Calculated properties

When Mn3Co4Ga (I41/amd) is calculated with r²SCAN, the net magnetization is 1.51 μB/atom.
We ran HSEsol on CrHfF6 (I4/mmm) (spins alternating (101) planes) and found that its net magnetization is 0.00 μB/atom.
We ran optPBE-vdW on CoCuBi (F-43m) and found that its net magnetization is 0.35 μB/atom.
When DyAgCu4 (F-43m) is calculated with HSE (remark: doubtful: the run may have ended in a false, metastable or unconverged electronic or spin state), the net magnetization is 0.80 μB/atom. Measurements on it find a saturation moment per atom of 1.47 μB (AuBe5 type, polycrystal, 4.2 K, extrapolated to infinite field, Faraday magnetization).
We ran mBJ on CuMnO2 (P-1) (ε_[100] = -1%, uniaxial) and found that its net magnetization is 0.00 μB/atom.
We ran AM05 on FePdNi (C2/m) and found that its net magnetization is 1.25 μB/atom.
We ran LDA on Mg2MnSe3 (Imm2) (spins up-up-down) and found that its net magnetization is 0.28 μB/atom.
We ran GGA-PBEsol on WV2CrN4 (Cmmm) and found that its net magnetization is 0.19 μB/atom.
When MgTi3Fe4 (R-3m) is calculated with GGA-PBEsol, the net magnetization is 0.15 μB/atom.
We ran HSE03 on L10 CoPt (under biaxial strain of -2.25% in the (001) plane) (remark: doubtful: the run may have ended in a false, metastable or unconverged electronic or spin state) and found that its net magnetization is 1.29 μB/atom. In the lab, unstrained CoPt (P4/mmm) shows a net moment of 1.2 μB/atom.
We ran vdW-DF2 on Rh2O3(II)-type ferric oxide (under biaxial strain of -2.25% in the (100) plane) and found that its net magnetization is 1.50 μB/atom. As measured, unstrained Fe2O3 (γ (maghemite)) has a saturation moment per atom of 0.478 μB.
We ran N12 on Hf2FeIr3 (Cmmm) (-0.75% uniaxial strain along [001]) and found that its net magnetization is 0.33 μB/atom.